monoclinic Bi2O2Se in C2/c, monoclinic; hybrid DFT (HSE06); energy of formation -0.80 eV/atom; vs measured: Bi2O2Se (I4/mmm): formation enthalpy -438 kJ/mol (give or take 0.035, at 298 K, from decomposition pressures)
MgCr5TeSe7 in R3m; DFT (PBEsol); energy of formation -0.46 eV/atom